Computed values

r²SCAN gives SnTe (space group P63/mmc) an atomic volume of 33.0 Å3/atom. In experiments on SnTe (Fm-3m), the volume is 31.45 Å³/atom (diffraction). PBEsol+SOC gives Sr2InSi (space group Amm2) an average DOS within approximately ±0.4 eV of the Fermi level of 0.461 states/eV per atom. rVV10 predicts that a nanosheet of Cl1 Er1 H1 (bilayer, parallel stacking, Cl over H) has a theoretical energy band gap of 0.00 eV. PBE0@PBE gives Cd3 Se2 Te4 Zn3 (space group #6) a theoretical energy band gap of 1.86 eV. mBJ gives C2 Cu1 K1 (space group #131) (remark: doubtful) a harmonic average of the effective mass of holes over crystal directions of 3.760 m₀. r²SCAN predicts that Ca1 Ge2 O6 Sr1 (space group #123) (superlattice, 1/1 stacking) has a theoretical energy band gap of 1.32 eV. r²SCAN gives Cl2 Eu2 F1 H1 (space group #115) (superlattice, 1/1 stacking) an atomic volume of 18.9 Å3/atom. SevenNet-l3i5 (machine-learned potential) predicts that Al1 Co2 Ga1 Mn2 Rh2 (space group #115) (superlattice, 1/1 stacking) has an enthalpy of formation of -0.45 eV atom⁻¹. PET-OMat-S+D3(BJ) (machine-learned potential) gives HZO (space group #6) (superlattice, 1/1 stacking) an atomic volume of 11.3 Å3/atom. HSE06 gives β-cristobalite silica (space group #122) an average electron effective mass of 0.56 m₀. In the lab, SiO2 (amorphous) shows an electron mass of 0.5 m_e (film, tunnelling effective mass, thermally grown thin oxide, Fowler-Nordheim tunnelling). r²SCAN predicts that As2 Cd1 Fr2 Zn1 (space group #187) (superlattice, 1/1 stacking) has a K_0 of 29 GPa. r²SCAN predicts that Hf2Fe2Ir2AlGa (space group P-4m2) (1 + 1 superlattice) has an enthalpy of formation of -0.67 eV atom⁻¹. rev-vdW-DF2 predicts that a nanosheet of Bi2 Po3 (bilayer, one layer rotated by 180°, Po directly above Po) has a CBM depth below vacuum of 4.70 eV. GGA-PBEsol gives C2 N2 Nb1 V1 Zr2 (space group #25) (superlattice, 1/1 stacking) an enthalpy of formation of -1.06 eV atom⁻¹. r²SCAN predicts that Cu2 Mg1 Sn1 Te4 (space group #111) has an average DOS within approximately ±0.4 eV of the Fermi level of 0.206 states/eV per atom. HSE03 predicts that Zr2CN (space group P4/mmm) (1 + 1 superlattice) has a theoretical energy band gap of 0.00 eV.